{"formula": "Co2ZnSn4", "sg": "R-3m", "xc": "GGA-PBEsol", "remark": "without LO-TO splitting", "highest phonon wavenumber at q = 0 (without LO–TO splitting) [cm-1]": 225}
{"formula": "Ti2TeSe6", "case": "Po_Te center in a sheet, 1 out of 5", "xc": "r2SCAN+D3(BJ)", "calculated largest spacing between adjacent energy levels near the Fermi level [eV]": 0.412, "calculated energy of the lowest unoccupied state relative to the highest occupied state [eV]": 0.412}
{"formula": "MgLaScIn", "sg": "F-43m", "case": "Sc_La^× center, cell size N_atoms = 32", "xc": "HSE12", "density of states N(E) averaged over approximately EF ± 0.4 eV [states/eV per atom]": 0.531}
{"formula": "ZrNi2Si2", "sg": "I4/mmm", "case": "(100) surface, 11.2 Å film", "xc": "DFT-LDA", "density of states N(E) averaged over approximately EF ± 0.2 eV [states/eV per atom]": 0.763}
{"formula": "chalcopyrite MgSnSb2", "case": "(110) face, film thickness 9.2 Å", "xc": "vdW-DF3-opt1", "remark": "doubtful: it includes the strain energy of another functional's geometry", "specific surface energy [J m⁻²]": 0.6}
{"formula": "GaAlNP", "sg": "P3m1", "case": "(11-20) face, film thickness 3.5 Å", "xc": "HSE06+D3(BJ)", "ionization energy [eV]": 6.3}
{"formula": "SrTl2O2", "sg": "R-3m", "xc": "vdW-DF3-opt2", "hole effective mass (harmonic mean over directions) [m_e]": 0.657}
{"formula": "Hf6TiN7", "sg": "R-3", "case": "neutral N vacancy (next to 5 Hf and 1 Ti), 28-atom cell", "xc": "r²SCAN", "mean outward displacement of first-shell atoms from the defect site [Å]": 0.027, "maximum host-atom displacement [Å]": 0.080}
{"formula": "BaWO4", "sg": "C2/c", "case": "Sb substituting for W, 1 in 4", "xc": "r²SCAN", "total magnetization of the cell [μB]": 1, "largest atomic spin magnetic moment [μB]": 0.177}
{"formula": "Sr2Ag2In", "case": "(101) film, about 9 Å thick (on the ordered crystal's own axes), with Ca for the outermost Sr", "xc": "GGA-PBEsol", "average nearest-neighbor distance ⟨dNN⟩ [Å]": 2.923, "thickness between the outermost atoms [Å]": 8.282, "dNN between a substituted site and the rest of the film [Å]": 2.899}
{"formula": "CaPtGe", "sg": "P213", "case": "(001) face, film thickness 12.9 Å", "xc": "r²SCAN", "electron work function [eV]": 3.8}
{"formula": "post-perovskite magnesium metagermanate", "case": "(110) face, film thickness 5.4 Å", "xc": "DFT-LDA", "calculated minimum direct band gap [eV]": 2.133, "experiment": "bulk MgGeO3 (Pbca): optical gap 5.68 eV (polycrystal, 295 K, diffuse reflectance)"}
{"formula": "NbPdCu4", "sg": "F-43m", "case": "V_Cu^× center, cell size N_atoms = 24", "xc": "r²SCAN", "density of states N(E) averaged over approximately EF ± 0.4 eV [states/eV per atom]": 0.492}
{"formula": "Ta3W2Mo", "sg": "P4/mmm", "case": "(110) face, film thickness 9.1 Å", "xc": "EAM (force field)", "specific surface energy [J m⁻²]": 2.2}
{"formula": "Mg2SiTe4", "sg": "I-42m", "case": "neutral Si-on-Te antisite, 56-atom cell, from the pure elements", "xc": "r²SCAN", "formation energy [eV]": 2.8}
{"formula": "Ti4CrAlN2", "sg": "P-6m2", "case": "(11-20) surface, 4.4 Å film", "xc": "GGA-PBEsol", "net magnetic moment μ [μ_B/atom]": 0.0}
{"formula": "Ba2Bi2Se5", "sg": "P-3m1", "case": "As_Se center (next to 3 Bi), 1 out of 20", "xc": "HSE06+D3(BJ)", "calculated energy of the lowest unoccupied state relative to the highest occupied state [eV]": 0.398, "total magnetization of the cell [μB]": 1, "largest atomic spin magnetic moment [μB]": 0.410}
{"formula": "Sc2N", "sg": "P63mc", "case": "(11-20) face, film thickness 4.8 Å", "xc": "r²SCAN", "calculated band gap [eV]": 0.0}
{"formula": "TiAl2", "sg": "Cmmm", "xc": "GGA-PBEsol", "density of states N(E) averaged over approximately EF ± 0.4 eV [states/eV per atom]": 0.482}
{"formula": "CuAg3Al4O8", "sg": "R-3m", "xc": "r2SCAN+D4", "average electron effective mass [m_e]": 0.57}
{"formula": "RbAgBr3", "sg": "I4/m", "case": "V_Ag^× center (site 2 of 2), 30-atom cell, μi = μi(pure element)", "xc": "TM", "remark": "doubtful: it includes the strain energy of another functional's geometry", "formation energy [eV]": 1.3}
{"formula": "TeSO4", "sg": "Cc", "case": "neutral Li interstitial, 24-atom cell, from the pure elements", "xc": "SevenNet-0 (machine-learned potential)", "formation energy [eV]": -2.2}
{"formula": "Sc2HfIr2", "sg": "P-3m1", "case": "(11-20) face, film thickness 4.5 Å", "xc": "r²SCAN", "density of states N(E) averaged over approximately EF ± 0.2 eV [states/eV per atom]": 0.971}
{"formula": "Pd2P", "sg": "Fm-3m", "case": "(311) face, film thickness 8.5 Å", "xc": "r²SCAN", "density of states N(E) averaged over approximately EF ± 0.2 eV [states/eV per atom]": 0.646}